| Crystal | Symmetry | Case | Functional | Remark | Result | observed |
|---|---|---|---|---|---|---|
| Cu-Al compound Cu<sub>2</sub>Al<sub>3</sub> | P-3m1 | -0.8% biaxial strain in the (10-10) plane | HSE06 | - | calculated electronic band gap 0.0 eV | - |
| Ni-In compound Ni<sub>2</sub>In<sub>3</sub> | P-3m1 | +0.75% uniaxial strain along [11-20] | PBEsol | - | density of states N(E) averaged over approximately E<sub>F</sub> ± 0.2 eV 0.337 states/eV per atom; ΔE vs. the undeformed cell 0.364 meV atom⁻¹; uniaxial stress (tension positive) 0.899 GPa | - |
| cesium rubidium copper fluoride (CsRbCu<sub>2</sub>F<sub>6</sub>) | I422 | at 6 GPa | r²SCAN | doubtful | a-axis length 5.845 Å; c-axis length 7.898 Å; average nearest-neighbor distance ⟨d<sub>NN</sub>⟩ 2.099 Å; shortest bond length from Cu to its first coordination sphere 1.886 Å; longest Cu bond length in the first coordination shell 1.974 Å | - |
| cobalt nickel silicide (CoNiSi<sub>2</sub>) | P2<sub>1</sub> | +5.4% shear strain between [010] and [001] | PET-OMat-S (machine-learned potential) | - | ΔE vs. the undeformed cell 8.989 meV atom⁻¹; shear stress component 4.731 GPa | - |
| CrCoS<sub>2</sub>Br<sub>2</sub> | - | isolated sheet, +2% uniaxial strain along a shortest lattice vector | PBEsol | - | ionisation energy 5.6 eV | - |
| Ca<sub>2</sub>Si<sub>3</sub>O<sub>8</sub> | C2/m | -1% biaxial strain in the (001) plane | B3PW91 | - | calculated min. direct gap 7.036 eV; median of the optical transition energies 15.05 eV | - |
| BaSrAgBi | F-43m | +2% biaxial strain in the (111) plane, other dimensions held | AM05 | - | ΔE vs. the undeformed cell 6.105 meV atom⁻¹; half-trace of the in-plane stress tensor (compression negative) 1.395 GPa | - |
| CV<sub>2</sub> | P-3m1 | - | HSE06 | - | calculated electronic band gap 0.0 eV | VC0.5 (alloy, orthorhombic, Pbcn): band gap = 0 eV (a metal, no gap) |
| Mn<sub>4</sub>ZnSe<sub>2</sub>Te<sub>3</sub> | I-4m2 | - | MACE-MPA-0 (machine-learned potential) | without LO-TO splitting | maximum zone-center phonon frequency (no LO-TO splitting) 197 cm⁻¹ | - |
| tantalum chromium carbide (Ta<sub>4</sub>CrC<sub>4</sub>) | I4/m | - | MACE-MPA-0 (machine-learned potential) | - | Voigt–Reuss–Hill shear modulus 151.7 GPa; aggregate Young's modulus Y (VRH) 380.1 GPa; elastic stiffness c11 389.3 GPa; elastic stiffness c12 164.9 GPa; elastic stiffness c13 148.1 GPa; elastic stiffness c33 654.9 GPa | - |
| Cu-Au compound Cu<sub>7</sub>Au | P-6m2 | - | EAM (force field) | - | compression modulus 118 GPa | - |
| C<sub>18</sub>H<sub>18</sub>Cl<sub>2</sub>N<sub>2</sub>O<sub>2</sub> | P-1 | -2% biaxial strain in the (010) plane | r²SCAN+D3(BJ) | - | longest Cl bond length in the first coordination shell 1.742 Å; strain along the (010) plane normal 1.663 % | - |
| GeBi<sub>2</sub>Te<sub>4</sub> | R-3m | R-3m order with 20% unlike pairs | rev-vdW-DF2 | - | configurational energy relative to the ordered R-3m structure containing 40% unlike pairs 16.02 meV atom⁻¹ | - |
| manganic fluoride | Pm-3m | spins alternating (001) planes | PBEsol | - | net magnetization 0.0 μ_B/atom | - |
| silicon sesquitelluride | P-31m | - | r²SCAN+rVV10 | - | reflectivity at 589 nm 41.19 %; n(589 nm) 4.229; extinction coefficient k at 589 nm 1.193; n(193 nm) 1.173; extinction coefficient k at 193 nm 2.529 | - |
| C<sub>4</sub>H<sub>3</sub>Cl<sub>2</sub>NS | P2<sub>1</sub>/c | - | rVV10 | - | calculated electronic band gap 3.0 eV | - |
| NiCo<sub>3</sub>Ti<sub>2</sub>SiGe<sub>3</sub> | P1 | -2% uniaxial strain along [100] | PBEsol | - | V/N 13 Å^3/atom | - |
| VTi<sub>3</sub>C<sub>2</sub>P<sub>2</sub> | P-3m1 | - | r²SCAN | - | density of states N(E) averaged over approximately E<sub>F</sub> ± 0.4 eV 0.427 states/eV per atom; total energy with respect to the P3m1-ordered phase -0.119 meV atom⁻¹ | - |
| silver orthothiophosphate | I-42m | -3% biaxial strain in the (001) plane | PBEsol+D3 | - | V/N 20 Å^3/atom | unstrained Ag3PS4 (Pmn21): volume = 21.32 Å³/atom (diffraction) |
| CuInBr4 | C2/m | +2.4% biaxial strain in the (100) plane | LDA | - | calculated electronic band gap 0.3 eV | - |
| Sr2BiSbO4BrCl | Pm | - | HSE06 | - | V/N 22 Å^3/atom | - |
| carbon diselenide | R-3c | - | DD-RSH-CAM | - | calculated min. direct gap 4.056 eV | - |
| LuNi4Ga2Al | R-3m | -1% biaxial strain in the (10-10) plane | WC | - | calculated electronic band gap 0.0 eV | - |
| Mn-Fe-Pt-Ni compound Mn<sub>3</sub>Fe<sub>3</sub>Pt<sub>2</sub>Ni<sub>4</sub> | P2/m | - | OFR2 | - | net magnetization 1.9 μ_B/atom | - |